PW91 run on BiVSe4 in Cmmm finished: density of states within about 0.2 eV of the Fermi energy = 0.739 states/eV per atom, spin polarization near the Fermi level = 38.60 %, largest single-site spin moment (m_max) = 0.993 μ_B
GFN1-xTB (tight binding) run on Mo1 Nb1 S4 in P-6m2, -0.5% strain applied along the [1-100] axis finished: density of states within about 0.2 eV of the Fermi energy = 0.739 states/eV per atom, strain energy per atom = 0.120 meV per atom, applied uniaxial stress (σ > 0 for tension) = -0.586 GPa
GGA-PBEsol run on Mg1 Ni1 Zn1 in Imma, pressure: 12 GPa finished: density of states within about 0.2 eV of the Fermi energy = 0.407 states/eV per atom
GGA-PBE run on ordered Hf0.5Zr0.5N in P-6m2, +1.2% strain applied along the [0001] axis finished: density of states within about 0.2 eV of the Fermi energy = 0.299 states/eV per atom, strain energy per atom = 2.521 meV per atom, applied uniaxial stress (σ > 0 for tension) = 5.831 GPa
r2SCAN+rVV10 run on HfZrVO6 in P3m1 finished: density of states within about 0.2 eV of the Fermi energy = 0.312 states/eV per atom, spin polarization near the Fermi level = 100 %, largest single-site spin moment (m_max) = 1.139 μ_B
GFN1-xTB (tight binding) run on Nb1 S1 Se1, sheet, +1.5% equibiaxial in-plane strain finished: density of states within about 0.2 eV of the Fermi energy = 1.562 states/eV per atom, strain energy per atom = 3.399 meV per atom, average in-plane stress σ_2D (+ tensile, − compressive) = 1.023 N/m
GGA-PBEsol run on Ni1 Ru2 in P4/nmm, +2% isotropic strain within the (100) plane finished: density of states within about 0.2 eV of the Fermi energy = 1.304 states/eV per atom, strain energy per atom = 17.39 meV per atom, average of the two in-plane principal stresses (tension taken as positive) = 10.92 GPa
DFT-LDA run on As2 Ta1 in I4/mmm finished: density of states within about 0.2 eV of the Fermi energy = 0.432 states/eV per atom
GGA-PBEsol run on Cu4 La1 Ni1 in Cmmm, (001)-plane biaxial strain: -3%, cell clamped out of plane finished: density of states within about 0.2 eV of the Fermi energy = 0.519 states/eV per atom, strain energy per atom = 25.91 meV per atom, average of the two in-plane principal stresses (tension taken as positive) = -9.741 GPa
PBEsol+SOC run on Au3La in Fm-3m (remark: doubtful) finished: density of states within about 0.2 eV of the Fermi energy = 0.352 states/eV per atom
GGA-PBE run on FeB-type YNi in Pnma finished: density of states within about 0.2 eV of the Fermi energy = 0.751 states/eV per atom
GGA-PBEsol run on C1 In1 Zr2 in P6_3/mmc, lattice parameters set to Ti2InC values finished: density of states within about 0.2 eV of the Fermi energy = 0.360 states/eV per atom
PBEsol+SOC run on GaAl2 in P-3m1, -1.5% uniaxial strain along [0001] finished: density of states within about 0.2 eV of the Fermi energy = 0.397 states/eV per atom, mean magnitude of the group velocity on the Fermi surface = 14.16 10⁵ m/s
r²SCAN run on Cd2 Co3 N2 Ni3 in P-4m2 finished: density of states within about 0.2 eV of the Fermi energy = 0.469 states/eV per atom, spin polarization near the Fermi level = -54.33 %, largest single-site spin moment (m_max) = 1.392 μ_B
GGA-PBE run on Cu1 Ti1 in Cmcm finished: density of states within about 0.2 eV of the Fermi energy = 1.077 states/eV per atom
PBE+D3 run on Cd3 P2 in Pn-3m (remark: doubtful) finished: density of states within about 0.2 eV of the Fermi energy = 0.109 states/eV per atom
GGA-PBE run on MgCd2CoO4 in P3m1 (remark: not the ground state; doubtful) finished: density of states within about 0.2 eV of the Fermi energy = 0.161 states/eV per atom, spin polarization near the Fermi level = -82.50 %
DFT-LDA run on Co3 Cu3 Sb2 in P4mm finished: density of states within about 0.2 eV of the Fermi energy = 0.840 states/eV per atom, largest single-site spin moment (m_max) = 0.000 μ_B
GGA-PBEsol run on Au1 Fe1 V6 in Pm-3 finished: density of states within about 0.2 eV of the Fermi energy = 1.001 states/eV per atom
GGA-PBEsol run on Ba2 Mn1 Mo1 O6 in Fm-3m, pressure: 4.5 GPa finished: density of states within about 0.2 eV of the Fermi energy = 0.334 states/eV per atom, spin polarization near the Fermi level = 13.61 %, largest single-site spin moment (m_max) = 3.723 μ_B [experiment: Ba2 Mn1 Mo1 O6 (Fm-3m) at ambient pressure: ordered moment 3.87 μB (for Mn, 1.5 K, neutron powder diffraction)]
GGA-PBEsol run on VHI in P63/mmc finished: density of states within about 0.2 eV of the Fermi energy = 1.244 states/eV per atom, spin polarization near the Fermi level = 100 %, largest single-site spin moment (m_max) = 2.767 μ_B
GGA-PBEsol run on C1 N1 Ti2 in R-3m finished: density of states within about 0.2 eV of the Fermi energy = 0.337 states/eV per atom, mean magnitude of the group velocity on the Fermi surface = 5.920 10⁵ m/s
GGA-PBE run on Al2 Na2 Sb1 Si1 in P4mm (remark: doubtful) finished: density of states within about 0.2 eV of the Fermi energy = 0.300 states/eV per atom
DFT-LDA run on Co1 Os1 Sb4 in P2/m, +2% isotropic strain within the (001) plane (remark: doubtful) finished: density of states within about 0.2 eV of the Fermi energy = 0.215 states/eV per atom
DFT-LDA run on C1 Ge1 Si1 Sn1 in Pmm2 finished: density of states within about 0.2 eV of the Fermi energy = 0.269 states/eV per atom, mean magnitude of the group velocity on the Fermi surface = 8.308 10⁵ m/s
PW91 run on Nb2TiRe in P2/m, +2.4% biaxial strain in the (001) plane finished: density of states within about 0.2 eV of the Fermi energy = 1.034 states/eV per atom, strain energy per atom = 16.25 meV per atom, average of the two in-plane principal stresses (tension taken as positive) = 6.513 GPa
GGA-PBEsol run on Ge1 Mo1 Si5 W2 in Cm finished: density of states within about 0.2 eV of the Fermi energy = 0.108 states/eV per atom
DFT-LDA run on As1 Nb1 Si1 in P4/nmm finished: density of states within about 0.2 eV of the Fermi energy = 0.200 states/eV per atom
PW91 run on Ag3 Ni1 in P4/mmm (remark: doubtful) finished: density of states within about 0.2 eV of the Fermi energy = 0.552 states/eV per atom
GGA-PBE run on TaSnO4 in Cmmm, at 3 GPa finished: density of states within about 0.2 eV of the Fermi energy = 0.263 states/eV per atom
GGA-PBE run on Ag1 Cu2 Sn1 in P4/mmm finished: density of states within about 0.2 eV of the Fermi energy = 0.306 states/eV per atom, mean magnitude of the group velocity on the Fermi surface = 10.81 10⁵ m/s, Hill shear modulus = 23.24 GPa, Young's modulus E in the Hill approximation = 64.54 GPa, Poisson's ratio (Hill) = 0.389, aggregate compressional wave velocity V_P = 3.759 km s⁻¹
optB88-vdW run on Ir1 Nb2 Si4 Zr1 in Pm finished: density of states within about 0.2 eV of the Fermi energy = 0.584 states/eV per atom